[DFT-PBEsol] hawleyite (cadmium monosulfide), at 2 GPa: unit-cell parameter a = 5.775 angstrom, mass per unit volume = 4.983 g/cm³, average nearest-neighbor distance = 2.501 angstrom, shortest Cd–X distance (X in the first shell) = 2.501 angstrom, largest Cd–ligand distance in the first coordination shell = 2.501 angstrom, change in cell volume = -2.957 %; vs experiment: CdS (F-43m) at ambient pressure: a = 5.818 Å; CdS (cubic, F-43m) at ambient pressure: density = 4.82 g/cm³
[DFT-r2SCAN] B19 WIr (Pmma), +2.25% shear strain between [001] and [010]: average DOS within approximately ±0.2 eV of the Fermi level = 0.593 states/eV per atom, mean Fermi speed = 5.933 10⁵ m/s, strain energy Es = 3.867 meV per atom, shearing stress = 3.668 GPa
[rSCAN] ScAlN2 (R-3m), +1% uniaxial strain along [11-20]: directionally averaged hole effective mass (harmonic mean) = 0.477 mₑ, strain energy Es = 1.156 meV per atom, uniaxial stress (tension positive) = 3.984 GPa
[rev-vdW-DF2] MoSeTe (Amm2, no. 38): volume per atom = 23 A^3/atom
[DFT-PBEsol] rock-salt MgS (Fm-3m): ν (Hill average) = 0.217, polycrystalline P-wave velocity = 7.524 km s⁻¹, transverse acoustic velocity vT in polycrystalline form = 4.524 km s⁻¹, Debye temperature ΘD from the average sound velocity = 575.4 K
[r2SCAN+rVV10] Mo2S3Se (P3m1, no. 156) (remark: doubtful: it includes the strain energy of another functional's geometry): ΔEf = -1.0 eV/atom
[PET-OMat-S (machine-learned potential)] Mn2PtPd5 (P4/mmm, no. 123), biaxial ε∥ = +0.8%, (110) plane: strain energy Es = 1.475 meV per atom, avg. in-plane stress (+ = tension) = 1.949 GPa
[DFT-r2SCAN] MnHg2F6 (P42/mnm, no. 136): computed band gap on the k-point mesh, which may exceed the true gap (0 if below 0.1 eV) = 0.00 eV
[DFT-r2SCAN] B2 VRu: average DOS within approximately ±0.2 eV of the Fermi level = 0.993 states/eV per atom, mean Fermi speed = 4.209 10⁵ m/s, spin polarization near EF = 71.21 %, highest spin moment of any atom = 0.956 Bohr magnetons
[WC] ZrNbSi2 (Pmmm, no. 47), at 7.5 GPa: average DOS within approximately ±0.2 eV of the Fermi level = 0.545 states/eV per atom
[DFT-PBEsol] KEuHfNbO6 (F-43m): volume per atom = 13 A^3/atom
[DFT-r2SCAN] TiAl2 (Cmmm), +1.8% shear strain between [010] and [100]: average nearest-neighbor distance = 2.701 angstrom, shortest Al–X distance (X in the first shell) = 2.683 angstrom, largest Al–ligand distance in the first coordination shell = 2.884 angstrom